1. triclinic Sc2Hf5O13 (space group P1): PBE volume 12 Å³/atom
2. rhombohedral K2BaCr2O8 (space group R-3m): r2SCAN volume 16 Å³/atom
3. triclinic Pd2Au2Sn5Bi3 (space group P1), without spin polarization: r2SCAN volume 25 Å³/atom
4. monoclinic ThN2 (space group C2/c): r2SCAN volume 14 Å³/atom
5. half-Heusler LiAlSi: PBE volume 17 Å³/atom [experimental value: volume 17.38 Å³/atom (diffraction)]
6. monoclinic Tl2HgI4 (space group P21): r2SCAN volume 42 Å³/atom
7. hexagonal La2NS (space group P63/mmc): r2SCAN+rVV10 volume 22 Å³/atom
8. ilmenite-type MgGeO3: r2SCANh volume 10 Å³/atom [experimental value: volume 9.67 Å³/atom (diffraction)]
9. double perovskite LiPr2OsO6: r2SCAN volume 12 Å³/atom
10. KBC5 (space group I-4m2): r2SCAN volume 7 Å³/atom
11. tetragonal Cs5FeO4 (space group I-4): PBE volume 34 Å³/atom
12. orthorhombic Cs2KTaS4 (space group P212121): r2SCAN volume 34 Å³/atom